Simulation summary

According to r²SCAN+SOC, BaSr3Mg2As4 (space group Cm) has a volume of 29.9 Å³/atom. At the r²SCAN+SOC level, LiGaSnS4 (space group I-4) shows a volume of 23.4 Å³/atom. At the SevenNet-l3i5 (machine-learned potential) level, Lu2C3N6 (space group R-3c) shows a volume of 15.3 Å³/atom. As measured, it has a volume of 15.13 Å³/atom (293 K, diffraction). According to HISS, Cd4SSe2Te (space group R3m) (+1% biaxial strain in the (10-10) plane) has a volume of 29.3 Å³/atom. At the Tersoff (force field) level, beta-GaN (under 4 GPa) shows a volume of 11.2 Å³/atom. As measured, GaN (P63mc) at ambient pressure has a volume of 11.52 Å³/atom (diffraction). At the LAK level, B19 TiPt (space group Pmma) shows a volume of 15.8 Å³/atom. Measurements on TiPt (Pm-3m) find a volume of 16.26 Å³/atom (diffraction). At the SevenNet-0+D3(BJ) (machine-learned potential) level, RuNO2F6 (space group Cmmm) (under 1.5 GPa) shows a volume of 13.0 Å³/atom. According to HSE06 hybrid DFT, PdPtRhY (space group Pmmm) has a volume of 16.7 Å³/atom.